Simulation summary

Calculations on CdSiN2 [P3m1] (at 10 GPa) with HSE06+D3(BJ) yield a calculated bandgap of 0.69 eV.
Calculations on double perovskite Cs2NaScCl6 [Fm-3m] with vdW-DF2 yield a Poisson's ratio (Hill) of 0.270, a longitudinal sound velocity v<sub>l</sub> (polycrystalline) of 3.829 km s⁻¹, a transverse sound velocity v<sub>t</sub> of the polycrystalline aggregate of 2.150 km s⁻¹ and a Debye temperature derived from elastic moduli of 228.6 K.
Calculations on HfVCl<sub>8</sub> [#3] with PBE+D3(BJ) yield a net spin moment of 0.10 μB/atom.
Calculations on Pb<sub>2</sub>TiSnO<sub>6</sub> [#99] with WC (remark: doubtful: it includes the strain energy of another functional's geometry) yield a formation energy per atom of -1.89 eV atom⁻¹.
With GFN1-xTB (tight binding), we obtain for Al2PAs [P3m1] a V/N of 21.5 Å³ per atom.
Calculations on Y<sub>2</sub>ScNbO<sub>7</sub> [#8] (biaxially strained by -2.4% in the (010) plane) with PBE yield a V/N of 15.8 Å³ per atom.
Calculations on NaSnClBr<sub>2</sub> [#123] with PBEsol yield a formation energy per atom of -1.20 eV atom⁻¹.
With LDA, we obtain for alpha-MgSO<sub>4</sub> a calculated lowest direct band-gap energy E<sub>dir</sub> of 5.838 eV.
With vdW-DF-cx, we obtain for SrPbNb2O6 [P4/mmm] a DOS within ~0.2 eV of E<sub>F</sub> of 0.315 states/eV per atom.
Calculations on Gd<sub>3</sub>AlGe [#221] with PET-OMat-S (machine-learned potential) yield a longitudinal sound velocity v<sub>l</sub> (polycrystalline) of 4.636 km s⁻¹, a transverse sound velocity v<sub>t</sub> of the polycrystalline aggregate of 3.022 km s⁻¹ and a Debye temperature derived from elastic moduli of 311.4 K.
With MACE-MPA-0+D3(BJ) (machine-learned potential), we obtain for Ba<sub>2</sub>SrTi<sub>3</sub>O<sub>9</sub> [#8] a lowest optical phonon frequency at Γ (imaginary shown as negative) of 101.0 1/cm.
Calculations on β-Sn<sub>3</sub>N<sub>4</sub> with PBE (remark: doubtful: the gap is so narrow that the bands may be inverted) yield an electron effective mass m* of 0.10 m_e.
Calculations on WO<sub>3</sub> [#129] with PET-MAD-S 1.6 (machine-learned potential) yield an arithmetic mean of the Voigt and Reuss shear moduli of 85.61 GPa, an aggregate Young's modulus Y (VRH) of 215.0 GPa, a ΔE relative to P6/mmm of -31.42 meV per atom, a Poisson's ratio (Hill) of 0.256, a longitudinal sound velocity v<sub>l</sub> (polycrystalline) of 6.133 km s⁻¹ and a transverse sound velocity v<sub>t</sub> of the polycrystalline aggregate of 3.515 km s⁻¹.
Calculations on WMoS<sub>2</sub>Se<sub>2</sub> [#187] (P = 8 GPa) with PBE+D3(BJ) yield a lowest optical phonon frequency at Γ (imaginary shown as negative) of 52.09 1/cm.
With PBE, we obtain for Ti<sub>3</sub>NbC<sub>4</sub> [#166] a calculated bandgap of 0.00 eV.
With PET-OMat-S (machine-learned potential), we obtain for BaAu<sub>2</sub> [#191] a V/N of 29.4 Å³ per atom. As measured, BaAu2 (P6/mmm) has a volume of 27.44 Å³/atom (diffraction).
With PBE+rVV10L, we obtain for B2 CoFe a net spin moment of 2.27 μB/atom. Experiment gives it a saturation moment per atom of 2.4 μB (nearly complete atomic order).
Calculations on Al<sub>3</sub>As<sub>2</sub>Sb [#119] with PBEsol (remark: doubtful) yield an average ε<sub>∞</sub> of 10.95 and a long-wavelength refractive index n<sub>∞</sub> averaged over polarisation directions of 3.309.
With PBE, we obtain for Ru<sub>2</sub>Co<sub>3</sub>Cu<sub>5</sub> [#187] a lattice parameter a of 2.604 Å, a lattice parameter c of 20.66 Å, a ρ of 9.534 g/cm3 and a mean nearest-neighbour distance of 2.546 Å.
Calculations on BaSeO3 [P21/m] with HSE06@PBE yield a calculated lowest direct band-gap energy E<sub>dir</sub> of 5.128 eV.
Calculations on WCo3 [Pmmm] (spins alternating (110) planes) with PBEsol yield a ρ of 13.15 g/cm3 and a mean nearest-neighbour distance of 2.427 Å.
With RPBE, we obtain for Ni3Cu3Sn2 [Pmm2] (+3.6% uniaxial strain along [001], other dimensions held) a DOS within ~0.2 eV of E<sub>F</sub> of 0.605 states/eV per atom.
Calculations on CoNiSi<sub>4</sub> [#123] ([100] axis strained uniaxially by -2.25%) with PBE yield a V/N of 12.9 Å³ per atom.
With PBEsol, we obtain for Ta2Nb2AsP3 [Pmm2] (-2.4% uniaxial strain along [100]) a strain energy per atom of 7.412 meV per atom and a σ (uniaxial, tension positive) of -6.210 GPa.
Calculations on GeSSe [#156] with PBE+D3(BJ) yield an elastic tensor component C<sub>44</sub> of 11.19 GPa and a Poisson's ratio (Hill) of 0.264.
With r2SCAN, we obtain for Na<sub>3</sub>GaF<sub>6</sub> [#225] a V/N of 12.9 Å³ per atom.
Calculations on ScTaAl2 [Pmn21] (+2% biaxial strain in the (001) plane, other dimensions held) with LAK yield a DOS within ~0.2 eV of E<sub>F</sub> of 0.539 states/eV per atom.
Calculations on NbMoSe<sub>2</sub>S<sub>2</sub> [#187] with GFN1-xTB (tight binding) (remark: without LO-TO splitting) yield a maximum zone-center phonon frequency (no LO-TO splitting) of 380 1/cm.
Calculations on Sc<sub>4</sub>N<sub>3</sub>F<sub>3</sub> [#5] ([100] axis strained uniaxially by -2%) with PBE yield an electron effective mass m* of 2.05 m_e.
With PBEsol, we obtain for a free-standing 2D crystal of FeCoO<sub>4</sub> (remark: doubtful) a shortest O–neighbor distance in the first coordination shell of 1.845 Å.
Calculations on LuAlO<sub>3</sub> [#12] (P = 2 GPa) with PBE yield a calculated lowest direct band-gap energy E<sub>dir</sub> of 4.249 eV.
With PBE, we obtain for NaBr [P63/mmc] (started as P-62m) a Debye temperature derived from elastic moduli of 185.5 K. When NaBr (cubic, Fm-3m) is measured, the Debye temperature is 225 K (single crystal).